r2SCAN gives GaN a mean atomic volume of 11 Å3/atom. Experimentally, it has a volume of 11.52 Å³/atom (diffraction).
rev-vdW-DF2 predicts that HfTaO4 (P2/m) has a mean atomic volume of 13 Å3/atom.
HSE06 predicts that NiAs-type BaO has a mean atomic volume of 20 Å3/atom.
PET-OMAD-S (machine-learned potential) gives CdHgMg4S2Te3Se (Cm) (2/2 superlattice) a mean atomic volume of 29 Å3/atom.
r2SCAN gives MgZn3Hg2S2Se4 (Cm) a mean atomic volume of 24 Å3/atom.
r2SCAN predicts that BaSiGe (P2/m) (1/1 superlattice) has a mean atomic volume of 27 Å3/atom.
MACE-MPA-0 (machine-learned potential) predicts that HfSnTe4 (P3m1) (1/1 superlattice) (remark: doubtful: it relaxed to a cell whose proportions differ from the given one's by over 8%) has a mean atomic volume of 35 Å3/atom.
PBEsol+U gives BaSrFeRuO6 (F-43m) (1/1 superlattice) (remark: not the ground state) a mean atomic volume of 12 Å3/atom.
LDA predicts that MgAs2 (I4122) has a mean atomic volume of 23 Å3/atom.
PBEsol gives CaBrCl (Cmmm) (1/1 superlattice) a mean atomic volume of 30 Å3/atom.
r2SCAN+rVV10 predicts that MoWRhCo (Pmmm) (1 + 1 superlattice) has a mean atomic volume of 14 Å3/atom.
PBEsol predicts that La2Pt2CuAuZn4 (P21/m) (2/2 superlattice) has a mean atomic volume of 19 Å3/atom.